Calculated properties

r²SCAN gives Co2MgS4 in Fd-3m (at T = 600 K) a cubic forces at classical thermal displacements percent of harmonic of 20, a four phonon percent of heat carrying phonons scattering of 8 and a tunnelling percent of conductivity of 4. r²SCAN gives cotunnite HfO2 in Pnma (at 300 K) a lattice thermal conductivity within one 100 nm grain (a) of 6.2 W/(m K), a lattice thermal conductivity within one 100 nm grain (b) of 7.3 W/(m K) and a lattice thermal conductivity within one 100 nm grain (c) of 4.9 W/(m K). r2SCAN with spin–orbit coupling predicts that conduction electrons in TiZn2O4 in Imma has a highest power factor over relaxation time (300 K) of 5.0 ×10¹⁰ W/(m K² s), a highest power factor over relaxation time (600 K) of 15 ×10¹⁰ W/(m K² s) and a highest power factor over relaxation time (900 K) of 25 ×10¹⁰ W/(m K² s). HSE06 with spin–orbit coupling predicts that Al2GeS in I-42d has a undoped Seebeck coefficient (900 K) of -538 μV/K. r2SCAN+rVV10 and r2SCAN predicts that Y2CaTe4 in P2/m has a mean longitudinal polar phonon of 24 meV. r2SCAN with spin–orbit coupling gives p-type transport in InKBr3 in P-3 a highest power factor over relaxation time (300 K) of 4.9 ×10¹⁰ W/(m K² s), a highest power factor over relaxation time (600 K) of 6.5 ×10¹⁰ W/(m K² s) and a highest power factor over relaxation time (900 K) of 5.8 ×10¹⁰ W/(m K² s). r²SCAN gives ZrNiGe in Pnma a percent change of axes for 1 percent of volume (a) of 0.37, a percent change of axes for 1 percent of volume (b) of 0.31 and a percent change of axes for 1 percent of volume (c) of 0.32. HSE gives Zn2MgSeO6 in C2/c an electronic permittivity of 3.61, a refractive index of 1.90, a birefringence of 0.015, a reflectance below the gap of 0.096 and an electronic polarisability of 11.7 Å³ per formula unit. r²SCAN gives PdP2 in Pa-3 (remark: without LO-TO splitting) a highest zone-center phonon of 484 cm-1. r²SCAN gives Y4SrBaO8 in Pmc21 an electronic permittivity of 3.93, an ionic permittivity of 15.0, a refractive index of 1.98, a birefringence of 0.038, a reflectance below the gap of 0.108 and an electronic polarisability of 25.0 Å³ per formula unit. r²SCAN gives Ga 2p core electrons in SnGaBa in P63/mmc (reference: gallium, in space group 64) a binding energy from the Fermi level of 1116.31 eV, a binding energy shift of -0.09 eV, an initial state part of the shift of -0.05 eV and a screening part of the shift of -0.03 eV. r²SCAN gives CdCu2GeSe3S in Cm an elastic constant (C46) of -0.4 GPa. r²SCAN gives Hf3Zn3C in Fd-3m a highest mode slope of 3.5 cm-1/GPa, a highest mode Gruneisen parameter of 0.85, a least Gruneisen parameter of modes from 50 cm-1 of 0.7 and a bulk modulus of 144 GPa. r²SCAN gives VCdCuO4 in Cmcm (remark: without LO-TO splitting) a highest zone-center phonon of 832 cm-1. r²SCAN gives half-Heusler BiNiDy (at T = 300 K) a frequency below which heat is carried in 100 nm grains (50%) of 76 cm-1 and a frequency below which heat is carried in 100 nm grains (90%) of 121 cm-1. r2SCAN with spin–orbit coupling predicts that In3Ru in P42/mnm (remark: The undoped crystal's own electrons and holes change the coefficient by 10 μV/K or more up to 10¹⁹ per cm³ at 600 K and up to 10²⁰ at 900 K, and the second set's often at heavier doping and lower temperature too. Those values hang on the gap, and on giving electrons and holes the same relaxation time. HSE06 gives these bands a gap of 0.56 eV) has a undoped conductivity over relaxation time (a, 300 K) of 0.0015 ×10¹⁸ per Ω m s, a undoped conductivity over relaxation time (a, 600 K) of 0.19 ×10¹⁸ per Ω m s, a undoped conductivity over relaxation time (a, 900 K) of 1.2 ×10¹⁸ per Ω m s, a undoped conductivity over relaxation time (c, 300 K) of 0.0032 ×10¹⁸ per Ω m s, a undoped conductivity over relaxation time (c, 600 K) of 0.41 ×10¹⁸ per Ω m s and a undoped conductivity over relaxation time (c, 900 K) of 2.4 ×10¹⁸ per Ω m s. r2SCAN+rVV10 gives tetragonal InTlTe2 in I4/mcm (at T = 300 K) a median speed (heat carriers along the worst direction) of 0.87 km/s and a median lifetime (heat carriers along the worst direction) of 8.1 ps. r2SCAN with spin–orbit coupling predicts that AuHoGe in P63mc (remark: The undoped crystal's own electrons and holes change the coefficient by 10 μV/K or more up to 10²⁰ per cm³ at 300 K, up to 10²⁰ at 600 K and up to 10²⁰ at 900 K, and the second set's often at heavier doping and lower temperature too. Those values, of which some even have their sign reversed, hang on the overlap, and on giving electrons and holes the same relaxation time. r2SCAN can close a real gap. In the DFT code and without spin-orbit coupling, HSE06 gives these bands no gap) has a undoped carriers of each sign (300 K) of 1.6e+20 per cm³, a undoped carriers of each sign (600 K) of 2.1e+20 per cm³ and a undoped carriers of each sign (900 K) of 2.9e+20 per cm³. r2SCAN+rVV10 predicts that LuRbS2 in R-3m (at T = 300 K) has a lattice thermal conductivity of 5.1 W/(m K), an isotopically pure lattice thermal conductivity of 5.2 W/(m K), a lattice thermal conductivity in 100 nm grains of 3.7 W/(m K), a lattice thermal diffusivity of 3.4 mm²/s, an isochoric heat capacity of 1.52 MJ/(m³ K) and a heat capacity weighted anharmonic linewidth percent of frequency of 1.4. r²SCAN predicts that Al12CaSi4O27 in P-3 (at T = 600 K) has a cubic forces at classical thermal displacements percent of harmonic of 15, a four phonon percent of heat carrying phonons scattering of 10 and a tunnelling percent of conductivity of 33. HSE06 with spin–orbit coupling predicts that conduction electrons in MgCa2BaSi2O8 in P-3 has a Seebeck coefficient at 900 K (doping 1e+18 per cm³) of -526 μV/K, a Seebeck coefficient at 900 K (doping 1e+19 per cm³) of -330 μV/K and a Seebeck coefficient at 900 K (doping 1e+20 per cm³) of -151 μV/K. HSE06 with spin–orbit coupling predicts that p-type transport in GaCuI4 in I-4 has a Seebeck coefficient at 600 K (doping 1e+18 per cm³) of 643 μV/K, a Seebeck coefficient at 600 K (doping 1e+19 per cm³) of 445 μV/K, a Seebeck coefficient at 600 K (doping 1e+20 per cm³) of 254 μV/K and a Seebeck coefficient at 600 K (doping 1e+21 per cm³) of 98 μV/K. r2SCAN+U gives Pt2CoO6 in P-31m (at T = 600 K) a median speed (heat carriers along the best direction) of 1.9 km/s and a median lifetime (heat carriers along the best direction) of 9.7 ps. r²SCAN gives SrPdSe2O6 in C2/c (at T = 300 K) a cubic forces at classical thermal displacements percent of harmonic of 17, a four phonon percent of heat carrying phonons scattering of 14 and a tunnelling percent of conductivity of 12. PBEsol on HSE06 bands with spin–orbit coupling predicts that p-type transport in Bi2O2Se in I4/mmm (remark: The mobility isn't shown to be converged with the carriers' mesh of wavevectors; Its two meshes differ by a factor of 1.5 or more, so the mobility and what follows from it may be far off; The power factor isn't converged with the carriers' mesh of wavevectors) has a drift mobility at 300 K (a) of 32 cm²/(V s) and a drift mobility at 300 K (c) of 2.2 cm²/(V s). r2SCAN+U predicts that CaMn3O13P3 in P21/m has a vibrational free energy (50 K) of 88 meV/atom, a vibrational free energy (100 K) of 86 meV/atom, a vibrational free energy (200 K) of 79 meV/atom, a vibrational free energy (298 K) of 65 meV/atom, a vibrational free energy (600 K) of -10 meV/atom and a vibrational free energy (1000 K) of -161 meV/atom. r2SCAN+U and HSE06 predicts that Ti2MnCaO6 in P42mc has an elastic constant (C11) of 357 GPa, an elastic constant (C12) of 118 GPa, an elastic constant (C13) of 120 GPa, an elastic constant (C33) of 264 GPa, an elastic constant (C44) of 103 GPa and an elastic constant (C66) of 108 GPa. r²SCAN gives MnZn4S5 in P3m1 (at T = 300 K) a median free path (heat carriers) of 270 nm, a median speed (heat carriers) of 2.5 km/s and a median lifetime (heat carriers) of 96 ps. r²SCAN gives B1 CdS (remark: without LO-TO splitting) a highest zone-center phonon of 138 cm-1. Measurements on CdS (F-43m) find a highest zone-centre phonon of 246 cm⁻¹ (film, 4.1 nm, 100 K, in situ resonant Raman). r²SCAN predicts that MgB4 in Pnma has a highest mode slope of 8.7 cm-1/GPa, a highest mode Gruneisen parameter of 1.25, a least Gruneisen parameter of modes from 50 cm-1 of 0.31 and a bulk modulus of 162 GPa. r2SCAN+U predicts that Cr2WF8 in P-1 (remark: without LO-TO splitting) has a highest zone-center phonon of 631 cm-1. r²SCAN predicts that CaTeO3 in P21 has a computed band gap of 3.59 eV.